formula; symmetry; method; cell volume per atom [Å3/atom]; experimental value
FeB; Cmcm; r2SCAN+rVV10; 8.0; FeB (Pnma): volume 8.23 Å³/atom (300 K, diffraction)